Calculated properties

CaPbTl<sub>2</sub> in P4/mmm, No. 123 | PBEsol | ρ 9.87 g cm⁻³ | electronic density of states at the Fermi level N(E<sub>F</sub>) 0.59 per eV per atom
Al<sub>4</sub>LaNi in Cmcm, No. 63 | r2SCAN | ρ 4.61 g cm⁻³ | signed distance to the hull of all other phases (positive above) 33 meV atom⁻¹ | cohesive energy per atom 4.38 eV per atom | electronic density of states at the Fermi level N(E<sub>F</sub>) 0.33 per eV per atom
CdPtSn in R-3m, No. 166 | r2SCAN | net magnetic moment μ 0.0 μ_B/atom
MgPdAl in P4/nmm | r2SCAN | volume 18 A^3/atom
KRbTe<sub>2</sub> in P6<sub>3</sub>/mmc, No. 194, temperature: 300 | Boltzmann equation in r2SCAN+rVV10 | average κ<sub>lat</sub> (r2SCAN+vdW, 300 K) 0.57 W m-1 K-1
AgAlSr in P2<sub>1</sub>3, No. 198 | r2SCAN | volume 27 A^3/atom
BeCuP<sub>2</sub>Sc in P3m1, No. 156 | r2SCAN | ρ 3.99 g cm⁻³ | signed distance to the hull of all other phases (positive above) -17 meV atom⁻¹ | cohesive energy per atom 4.55 eV per atom | electronic density of states at the Fermi level N(E<sub>F</sub>) 0.05 per eV per atom
NaNbS<sub>2</sub> in R3m, No. 160 | r2SCAN+rVV10 | largest principal effective mass of holes 0.73 m_e | separation ΔE between the top valence band and the next lower band at the hole band edge 2.75 eV | closest approach in energy of the next band to the lowest conduction band in the vicinity of the CBM 0.82 eV | smallest vertical energy distance from the hole band to the next band near the VB edge 2.66 eV
AlCu<sub>2</sub>RuSi in P4/mmm, No. 123 | r2SCAN | enthalpy of formation -0.4 eV per atom
AgBr<sub>6</sub>Cs<sub>2</sub>Sb double perovskite | DD-r2SCANH with spin-orbit coupling | calculated bandgap 2.0 eV [lab value: band gap 1.64 eV (double perovskite, indirect)]
Ca<sub>2</sub>N<sub>2</sub>Zn in I4/mmm, No. 139 | r2SCAN | enthalpy of formation -0.9 eV per atom [lab value: formation enthalpy -379 kJ/mol (298 K, calorimetry)]
Be<sub>4</sub>O<sub>7</sub>Te in F-43m, No. 216, temperature: 300 | PET-MAD, anharmonic (SCPH), on a structure that the potential relaxed and DFT didn't | static ω<sub>min</sub> in the supercell (SCPH, ML potential, T = 300 K) 123 cm-1 | lowest cell-doubling ω<sub>static</sub> (SCPH, 300 K, MLIP) 123 cm-1 | anharmonicity measure σ^A at 300 K (SCPH, MLIP) 0.21 | vibrational free energy F<sub>vib</sub> at T = 300 K (SCPH, ML potential) 92.0 meV atom⁻¹ | onset temperature of phonon stability (SCPH, ML potential) 0.0 K